r2SCAN run on NbO5W in P-1, No. 2 finished: calculated density = 6.89 g/cm^3, E_compound − E_competing phases = 87 meV per atom, cohesion energy = 6.57 eV/atom
RPBE run on Ag7Ca2(110) surface in Cmcm, No. 63 finished: adsorption energy of intact N2 (RPBE) = -0.13 eV
r2SCAN run on RaSi4O9 in P321, (20-21) surface (remark: perhaps lowered by a distortion) finished: γ_surf = 1.3 J m⁻²
LDA run on Ca2Pt2Ga in C2/c, neutral Ca vacancy, Ca-rich finished: defect formation enthalpy ΔH_f = 3.0 eV
r2SCAN+rVV10 run on SbSe4Te in P2, No. 3 finished: calculated density = 5.49 g/cm^3, E_compound − E_competing phases = 38 meV per atom, cohesion energy = 2.77 eV/atom
r2SCAN run on Nb13Ta3(111) surface in Amm2, No. 38 finished: γ_surf = 2.3 J m⁻²
r2SCAN+rVV10 run on N2Zr3(11-26) surface in R-3c, No. 167 finished: γ_surf = 2.5 J m⁻²
r2SCAN+rVV10 run on CuGe4Ho2O12 in P-1, No. 2 finished: V/N = 13 Å^3/atom; vs expt.: volume 13.06 Å³/atom (diffraction)